1T-palladium ditelluride(10-10) surface (14.0 Å film) was studied in optB88-vdW (remark: doubtful: it includes the strain energy of another functional's geometry), where its surface energy equals 0.5 J/m².
rutile chromium dioxide was studied in GGA-PBEsol, where its volume equals 9 Å³ per atom. Experiment gives it a volume of 9.50 Å³/atom (diffraction).
A neutral vacancy on the Se sublattice (VSe) (site 2 of 2) in ordered PbS0.4Se0.6 (C2/m) (30-atom cell) was studied in HSE06@PBE (remark: doubtful), where its calculated widest gap near the Fermi level equals 0.605 eV.
Within GGA-PBE, O-site F (FO) (next to 2 Hf) in ordered Hf0.5Zr0.5O2 (P-4m2) (1 in 16) is found to have a net spin moment of the cell of 0.969 μB and a largest spin moment on one atom of 0.139 μB.
Within PET-OMat-S (machine-learned potential), SnSi2CGe2 (Imm2) is found to have a bulk modulus of 84 GPa.
Within GGA-PBE, a neutral Ta antisite on the Nb site (TaNb) in NbTa2HfC4 (Cmmm) (32-atom cell) is found to have a density of states within about 0.4 eV of the Fermi level of 0.304 states/eV per atom.
Within DFT-LDA, a (111)-oriented film of rhodium (Rh) (about 11 Å thick) is found to have a work function of 5.6 eV.
Within GGA-PBEsol, the (11-20) surface of InGaZnO4 (R3m) (6.6 Å film) is found to have an ionization potential of 6.4 eV.
Within GGA-PBEsol, Zr substituting for Na (9-fold site) in Na2Mn2AsSb (P4mm) (1 in 8) is found to have a lattice constant a of 4.106 Å, a lattice constant c of 7.119 Å, a mean distance from the doped site to its 9 nearest neighbours of 2.910 Å and a change in volume per atom of -4.380 %.
Within DFT-LDA, Al6P2NAs3 (P31m) is found to have a mean electron effective mass of 0.18 electron masses.
Within GGA-PBEsol, P substituting for Se in PdSbSe (P213) (1 in 8) is found to have a lattice constant a of 6.283 Å, a mean distance from the doped site to its 4 nearest neighbours of 2.497 Å and a change in volume per atom of -1.371 %.
As substituting for Si (next to 3 Cr, 5 Ge and 2 W) in WCrGe2Si2 (Amm2) (1 in 12) was studied in GGA-PBE, where its density of states within about 0.4 eV of the Fermi level equals 0.269 states/eV per atom.
NiPtSi2(010) surface (Pmc21) (17.6 Å film) was studied in GGA-PBE, where its mean distance to the nearest neighbour equals 2.337 Å, its distance between the film's outermost nuclei equals 16.26 Å and its shortest distance between two atoms equals 2.286 Å.
InGaN2 (C2/m) was studied in PET-OMat-S (machine-learned potential), where its bulk modulus equals 173 GPa.
ordered Sn0.5Ge0.5O2 (Cmmm) was studied in DFT-LDA, where its calculated widest gap near the Fermi level equals 0.501 eV and its calculated gap between filled and empty levels equals 0.501 eV.
IrMo3 (Pm-3n) was studied in r²SCAN, where its lattice constant a equals 4.974 Å. Measurements on it find a = 4.973 Å (Cr3Si type (A15)).
GeSi2N4 (Pm) was studied in PET-OMAD-S (machine-learned potential), where its volume equals 11 Å³ per atom.
Ta-site Ru (RuTa) in NbTaO5 (Pm) (under +2.4% of biaxial strain in the (001) plane (on the ordered crystal's own axes), 1 in 4) was studied in GGA-PBE (remark: doubtful), where its net spin moment of the cell equals 0.111 μB and its largest spin moment on one atom equals 0.061 μB.
Within r²SCAN, Cu2Ni(010) surface (Immm) (14.1 Å film) is found to have a surface energy of 2.1 J/m².
Within DFT-LDA, a neutral O vacancy in wurtzite BeO (P63mc) (36-atom cell, Be-rich) (remark: doubtful: it includes the strain energy of another functional's geometry) is found to have a formation energy of 1.9 eV.
ordered SnSe0.5Te0.5(11-20) surface (R-3m) (4.3 Å film) was studied in GGA-PBEsol, where its ionization potential equals 4.8 eV.
A neutral vacancy on the Si sublattice (VSi) (site 3 of 4) in ordered Sn0.2Si0.8C (P3m1) (30-atom cell) was studied in GGA-PBE (remark: doubtful: the moment doesn't fit the electron count, so bands are partly filled on this k-mesh), where its net spin moment of the cell equals 0.720 μB and its largest spin moment on one atom equals 0.070 μB.
A (010) slab of scotlandite (lead sulfite) (8.0 Å film) was studied in GGA-PBEsol, where its mean distance to the nearest neighbour equals 1.736 Å, its distance between the film's outermost nuclei equals 7.590 Å and its shortest distance between two atoms equals 1.519 Å.
sulfur (S) (Pm-3m) was studied in PBE+D3(BJ), where its bulk modulus equals 91 GPa. Experimentally, S (orthorhombic, Fddd) has a bulk modulus of 7.7 GPa.